First-principles data

## Ru4Ge3C (R3)
PET-OMat-S (machine-learned potential) results
remark: without LO-TO splitting
highest phonon wavenumber at q = 0 (without LO–TO splitting): 566 1/cm

## PdNiSn2 (Pmc21)
SevenNet-l3i5 (machine-learned potential) results
remark: without LO-TO splitting
highest phonon wavenumber at q = 0 (without LO–TO splitting): 201 1/cm

## GeSi2O6 (C222)
PBE+D3(BJ) results
atomic volume: 14.7 Å^3/atom

## FeCo2Ni4Au (Pmm2)
vdW-DF2 results
N(E) within ~0.2 eV of EF: 0.950 states/eV per atom
spin polarisation of the electronic states near the Fermi level: -69.44 %
largest local magnetic moment (spin contribution): 2.649 Bohr magnetons

## GaB5N4P2 (Amm2), 0.5 GPa
r2SCAN+rVV10 results
calculated Eg^dir: 0.903 eV

## MgLa2BiO6 (R-3), at 4 GPa
PET-MAD-S 1.6 (machine-learned potential) results
atomic volume: 13.5 Å^3/atom

## MgZnSiO4 (Imma), +2.4% strain along the [010] axis, no transverse cell relaxation
MACE-MPA-0 (machine-learned potential) results
energy relative to the unstrained structure: 4.549 meV/atom
applied uniaxial stress (σ > 0 for tension): 6.031 GPa

## rhombohedral RbGeI3 (R3m), biaxially strained by +3% in the (10-10) plane
PBEsol results
atomic volume: 40.9 Å^3/atom
experiment: unstrained RbGeI3 (Pm-3m): volume 43.07 Å³/atom (diffraction)

## NbSe2, sheet, +0.75% biaxial strain in its plane
PBE results
remark: without LO-TO splitting
highest phonon wavenumber at q = 0 (without LO–TO splitting): 280 1/cm

## Hf2ZrTiO8 (Cmmm), biaxially strained by -1.2% in the (010) plane
PBEsol results
lattice parameter a: 6.656 angstrom
cell parameter along the b axis: 6.774 angstrom
c lattice constant: 6.228 angstrom
calculated density: 7.382 g/cm^3
average nearest-neighbour interatomic distance: 2.003 angstrom
shortest Zr–X distance (X in the first shell): 2.074 angstrom

## FeRhPtAl (Pmmm), 4.5 GPa
RPBE results
net magnetization: 0.94 Bohr magnetons per atom

## olivine LiFePO4
HSE03 results
remark: not the ground state
calculated band-gap energy: 3.80 eV

## theta-TaN
CHGNet 0.3.0 (machine-learned potential) results
bulk elastic modulus: 322 GPa
experiment: bulk modulus 369 GPa (powder, synchrotron XRD in a diamond anvil cell to 41 GPa)

## Zn2NCl, 2D form
LAK results
remark: doubtful
valence band maximum below the vacuum level: 4.17 eV

## PbTe (P6_3/mmc)
r2SCAN results
calculated density: 6.451 g/cm^3
average nearest-neighbour interatomic distance: 3.179 angstrom
lattice parameter a: 5.505 angstrom
c lattice constant: 6.566 angstrom
mean distance between the lead site and the 5 closest atoms: 3.220 angstrom
experiment: PbTe (Fm-3m): density 8.16 g/cm³ (300 K)

## Sr2TiHfO6 (I4/m)
PBEsol results
remark: doubtful
harmonic mean of the directional hole effective masses: 1.899 m₀

## CaSrTi2O6 (Pmm2)
r2SCANh results
calculated Eg^dir: 3.662 eV

## SnHfO2S (P4/mmm)
AM05 results
me*: 0.12 m₀

## Al4Se3S (P3m1)
r2SCAN+D3(BJ) results
bulk elastic modulus: 32 GPa

## ilmenite-type SnMnO3
PET-OMat-S (machine-learned potential) results
atomic volume: 12.6 Å^3/atom
experiment: volume 12.02 Å³/atom (diffraction)

## Ta5TiC6 (C2/m), under biaxial strain of +3% in the (001) plane, other dimensions fixed
PBEsol results
N(E) within ~0.4 eV of EF: 0.334 states/eV per atom
energy relative to the unstrained structure: 44.27 meV/atom
mean biaxial stress (tension positive): 20.62 GPa

## Mg2NbGeO6 (R3)
MACE-MPA-0 (machine-learned potential) results
bulk elastic modulus: 134 GPa

## RuCuAl4 (P2_1/m), uniaxial [001] strain of +3%
PET-MAD-S 1.6 (machine-learned potential) results
atomic volume: 16.3 Å^3/atom

## FeS (P4/nmm), biaxially strained by +1.6% in the (001) plane
r2SCAN+rVV10 results
N(E) within ~0.2 eV of EF: 0.481 states/eV per atom
average vF: 3.315 10⁵ m/s

## PbGe4Se3Te2 (R3m)
PBEsol results
me*: 0.25 m₀

## alpha-Zr
rev-vdW-DF2 results
remark: doubtful: it includes the strain energy of another functional's geometry
structural energy difference relative to the P6/mmm form: 8.14 meV/atom

## Sc2Y2AlN5 (R3m), biaxially strained by +2.25% in the (0001) plane
PBEsol results
atomic volume: 12.2 Å^3/atom

## In3As2Sb (P3m1)
PBE+D3 results
calculated band-gap energy: 0.00 eV

## Sc2GaN3 (I4/mmm)
PBEsol results
calculated density: 5.210 g/cm^3
average nearest-neighbour interatomic distance: 2.153 angstrom
lattice parameter a: 3.126 angstrom
c lattice constant: 13.15 angstrom
mean distance between the gallium site and the 6 closest atoms: 2.193 angstrom

## Na3HfF8 (Cmcm), biaxially strained by -3% in the (010) plane
PBE results
lattice parameter a: 7.299 angstrom
cell parameter along the b axis: 14.56 angstrom
c lattice constant: 6.898 angstrom
calculated density: 3.618 g/cm^3
average nearest-neighbour interatomic distance: 2.075 angstrom
shortest Hf–X distance (X in the first shell): 1.989 angstrom

## Sn3GeO8 (C2/m), biaxially strained by +3% in the (001) plane
rigid-ion Morse (force field) results
atomic volume: 11.6 Å^3/atom

## GeCSi6 (Pm), biaxially strained by -1.5% in the (001) plane
PBE results
lattice parameter a: 6.009 angstrom
cell parameter along the b axis: 3.608 angstrom
c lattice constant: 6.498 angstrom
calculated density: 2.984 g/cm^3
average nearest-neighbour interatomic distance: 2.150 angstrom
shortest Ge–X distance (X in the first shell): 2.078 angstrom